Calculated properties

[r²SCAN+rVV10 shifted to the HSE06 gap] BiBr6CuRb (space group #1): static index of refraction (electronic only) = 2.03, ε_inf = 4.10, n at 589 nm = 2.06, long-wavelength birefringence = 0.142, Δn(589 nm) = 0.416, E_onset (direct absorption, α = 1/μm) = 1.88 eV
[r²SCAN shifted to the HSE06 gap] GaO3Sc (space group #62): static index of refraction (electronic only) = 2.03, ε_inf = 4.13, n at 589 nm = 2.07, long-wavelength birefringence = 0.053, Δn(589 nm) = 0.056, Abbe number = 41
[r²SCAN+rVV10 shifted to the HSE06 gap] Rb2NaVSe4 (space group Fddd): static index of refraction (electronic only) = 2.19, ε_inf = 4.80, n at 589 nm = 2.51, long-wavelength birefringence = 0.033, Δn(589 nm) = 0.101, E_onset (direct absorption, α = 1/μm) = 2.32 eV
[r²SCAN+U shifted to the HSE06 gap] AlCoFeO4 (space group #76): static index of refraction (electronic only) = 2.06, ε_inf = 4.26, n at 589 nm = 2.17, long-wavelength birefringence = 0.007, Δn(589 nm) = 0.008, Abbe number = 11
[r²SCAN+U shifted to the HSE06 gap] AlCrO6Sc2 (space group #146): static index of refraction (electronic only) = 2.00, ε_inf = 3.99, n at 589 nm = 2.03, long-wavelength birefringence = 0.050, Δn(589 nm) = 0.053, Abbe number = 41
[r²SCAN+rVV10 shifted to the HSE06 gap] ClH4Tl (space group #12): static index of refraction (electronic only) = 1.83, ε_inf = 3.34, n at 589 nm = 1.89, long-wavelength birefringence = 0.238, Δn(589 nm) = 0.281, Abbe number = 18
[r²SCAN shifted to the HSE06 gap] InMg2N4P (space group #31): static index of refraction (electronic only) = 2.10, ε_inf = 4.41, n at 589 nm = 2.16, long-wavelength birefringence = 0.097, Δn(589 nm) = 0.117, Abbe number = 27
[r²SCAN+rVV10 shifted to the HSE06 gap] C16H12N2NiO5 (space group #2): static index of refraction (electronic only) = 1.78, ε_inf = 3.18, n at 589 nm = 1.84, long-wavelength birefringence = 0.359, Δn(589 nm) = 0.413, Abbe number = 20
[r²SCAN shifted to the HSE06 gap] PbSeO3 (space group P21/c): static index of refraction (electronic only) = 2.08, ε_inf = 4.32, n at 589 nm = 2.13, long-wavelength birefringence = 0.064, Δn(589 nm) = 0.065, Abbe number = 27; vs measured: PbSeO3 (P21/m): refractive index 2.12 (mineral optics)
[r²SCAN+rVV10 shifted to the HSE06 gap] Cl6KNaPd (space group #149): static index of refraction (electronic only) = 1.91, ε_inf = 3.64, n at 589 nm = 2.04, long-wavelength birefringence = 0.015, Δn(589 nm) = 0.027, Abbe number = 7.2
[r²SCAN+rVV10 shifted to the HSE06 gap] NbPoRb3Se3 (space group #160): static index of refraction (electronic only) = 2.25, ε_inf = 5.08, n at 589 nm = 2.55, long-wavelength birefringence = 0.030, Δn(589 nm) = 0.106, E_onset (direct absorption, α = 1/μm) = 2.44 eV
[r²SCAN shifted to the HSE06 gap] Rb3BaMg2F9 (space group P-3m1): static index of refraction (electronic only) = 1.45, ε_inf = 2.10, n at 589 nm = 1.46, long-wavelength birefringence = 0.010, Δn(589 nm) = 0.011, Abbe number = 100